Computed values

With GGA-PBE, we obtain for zinc replacing ruthenium (Zn_Ru) in RuPdSi2 in Pmn2_1 (12.5% Zn doping) a lattice constant a of 3.161 Å, a lattice constant b of 5.658 Å, a lattice constant c of 6.427 Å, a mean distance from the doped site to its 6 nearest neighbours of 2.589 Å and a change in volume per atom of 0.934 %.
Calculations on the (11-20) face of GaAlSb2 in P3m1 (thickness t = 8.7 Å) with GGA-PBE yield an ionization potential of 4.89 eV.
Calculations on In2PSb in P3m1 with PET-OMAD-S (machine-learned potential) yield a bulk modulus of 50 GPa.
With GGA-PBE, we obtain for a neutral sulfur vacancy defect (v_S) (site 5 of 5) in a sheet of W3S5Se (27-atom simulation cell, with respect to the elemental phases) (remark: doubtful: it includes the strain energy of another functional's geometry) a formation energy of 2.72 eV.
Calculations on the (100) face of VCoNiSi6 in I4mm (thickness t = 5.4 Å) with GGA-PBE (remark: doubtful: the cell's symmetry or starting geometry may have kept it from a lower structure) yield a work function of 4.64 eV.
With GGA-PBE, we obtain for the (110) face of GeSiC2 in I-42d (H-capped slab of thickness 7.9 Å) a distance between the film's outermost nuclei other than H of 6.360 Å and a shortest distance between two atoms other than H of 1.872 Å.
Calculations on a neutral zinc-on-gold antisite defect (Zn_Au) in B2 AuZn in Pm-3m (Zn-rich limit, 32-atom supercell) with PET-OMAD-S (machine-learned potential) yield a formation energy of -0.06 eV.
Calculations on a neutral oxygen vacancy defect (v_O) in manganese aluminate spinel (28-atom simulation cell, with respect to the elemental phases) with r²SCAN (remark: doubtful) yield a formation energy of 6.56 eV.
With HSE, we obtain for a freestanding sheet of Ge2PBr an ionization potential of 5.87 eV.
With PET-OMAD-S (machine-learned potential), we obtain for Ga3Al2PAs4 in Cm a shear modulus (Hill average) of 37.27 GPa, a Young's modulus (Hill average) of 94.44 GPa and a highest zone-centre vibration of the computed cell of 407.3 cm⁻¹.
Calculations on Y3Ag2 in P4/mbm with GGA-PBE yield a formation energy of -0.25 eV per atom.
Calculations on a (0001) film of VSi2 (about 11 Å thick) with GGA-PBE (remark: doubtful) yield a density of states within about 0.2 eV of the Fermi level of 0.891 states/eV per atom.
Calculations on InB5N6 in Cm with HSE06@PBE yield a calculated widest gap near the Fermi level of 3.611 eV and a calculated gap between filled and empty levels of 3.611 eV.
As measured, SrMnO3 (4H hexagonal perovskite, P63/mmc) has a band gap of 2.5 eV (film, UV-Vis transmission). With GGA-PBEsol, we obtain for strontium manganite in I4/mcm a calculated widest gap near the Fermi level of 0.411 eV and a calculated gap between filled and empty levels of 0.411 eV.
With optB86b-vdW, we obtain for phosphorus replacing tellurium (P_Te) (site 1 of 4) in trigonal GST-147 (1 in every 28 substituted) a calculated gap between filled and empty levels of 0.000 eV.
With GGA-PBEsol, we obtain for the (11-20) face of MgCdSSe in P3m1 (thickness t = 6.3 Å) an ionization potential of 6.15 eV.
Calculations on the (010) surface of InAl4P3As2 in Cm (8.0 Å film) with HSE yield an ionization potential of 5.96 eV.
Calculations on a sheet of Ga3Te2Se with GGA-PBEsol yield a formation energy of -0.37 eV per atom.
Calculations on Ga substituting for Cd in CdHg2Te3 in Cm (1 in 5) with GGA-PBEsol yield a lattice constant a of 7.949 Å, a lattice constant b of 13.81 Å, a lattice constant c of 4.597 Å, a mean distance from the doped site to its 4 nearest neighbours of 2.684 Å and a change in volume per atom of -0.431 %.
With GGA-PBE, we obtain for the (11-20) face of Si2GeSn in P3m1 (H-capped slab of thickness 6.2 Å) an electron affinity of 3.35 eV.
With GGA-PBEsol, we obtain for a (110) film of Fe (about 11 Å thick, with Ir for the outermost Fe) (remark: doubtful) a density of states within about 0.2 eV of the Fermi level of 1.520 states/eV per atom, a spin polarisation near the Fermi level of 2.16 % and a largest spin moment on one atom of 0.971 μB.
Calculations on V2CoNiSi2 in P-4m2 with r²SCAN yield a largest spin moment on one atom of 0.529 μB.
With PET-OMAD-S (machine-learned potential), we obtain for the (0001) face of alpha-boron (thickness t = 12.5 Å) a surface energy of 3.47 J/m².
Calculations on bismuth replacing tin (Bi_Sn) in cubic strontium stannate in Pm-3m (1 in every 8 substituted) with PBE+D3(BJ) (remark: doubtful) yield a net spin moment of the cell of 0.407 μB and a largest spin moment on one atom of 0.076 μB.
Calculations on a neutral Se vacancy (site 4 of 4) in NbW3Se8 in Pmm2 (24-atom cell, from the pure elements) with SevenNet-0 (machine-learned potential) (remark: doubtful: it includes the strain energy of another functional's geometry) yield a formation energy of 2.32 eV.
Calculations on Sn4S5Te3 in Cm with SevenNet-l3i5 (machine-learned potential) yield a volume of 28.6 Å³ per atom.
Calculations on ScHf3N in Cmcm with PET-OMat-S (machine-learned potential) yield a formation energy of -0.71 eV per atom.
Experimentally, Pd (Fm-3m) has a Poisson's ratio of 0.39 (fcc, 298 K, annealed), a longitudinal speed of sound of 4.68 km/s, a transverse speed of sound of 1900 m/s (fcc) and a Debye temperature of 275 K. With MACE-MPA-0 (machine-learned potential), we obtain for face-centered cubic palladium a Poisson's ratio (Hill average) of 0.352, a longitudinal speed of sound in a polycrystal of 4.214 km/s, a transverse speed of sound in a polycrystal of 2.016 km/s and an elastic Debye temperature of 270.6 K.
Calculations on a neutral In vacancy (next to 4 As) in InGaPAs in P3m1 (32-atom cell, from the pure elements) with PET-OMat-S (machine-learned potential) yield a formation energy of 2.18 eV.
With SevenNet-l3i5+D3(BJ) (machine-learned potential), we obtain for a neutral magnesium vacancy defect (v_Mg) in MgZnTe2 in Pmn2_1 (32-atom simulation cell, with respect to the elemental phases) a formation energy of 2.50 eV.
With r²SCAN, we obtain for neutral helium at an interstitial site (He_i) in aluminum selenide in Cc (Se-rich limit, 30-atom supercell) a formation energy of 0.60 eV.
With GGA-PBE, we obtain for the (11-20) face of Au2Ag in P-3m1 (thickness t = 7.2 Å) (remark: doubtful: it includes the strain energy of another functional's geometry) a surface energy of 0.86 J/m².